Calculated properties

- MgSeO4 [Cmcm]: DFT-HSE06 computed least direct gap 5.48 eV
- beta-CsBiS2 [P21/c]: r2SCAN+rVV10 computed least direct gap 1.67 eV; vs measured: band gap = 1.43 eV (β, CsSbS2 type)
- chalcopyrite CuBS2: DFT-HSE06 computed least direct gap 2.74 eV; vs measured: band gap = 3.61 eV (powder, UV-Vis diffuse reflectance)
- CsAg(OH)2 [C2]: DFT-HSE06 computed least direct gap 4.21 eV